First-principles data

[PBEsol] WCr2PtC in P4/mmm, +1% biaxial strain in the (001) plane: electronic density of states near the Fermi level (within about 0.4 eV) = 0.917 states/eV per atom, maximum spin magnetic moment on a single atom = 0.828 μ_B, elastic strain energy = 4.610 meV per atom, mean in-plane stress (negative in compression) = 5.915 GPa
[vdW-DF3-opt2] tetra-auricupride (AuCu): atomic volume = 14.5 A^3/atom; vs lab value: volume = 14.39 Å³/atom (diffraction)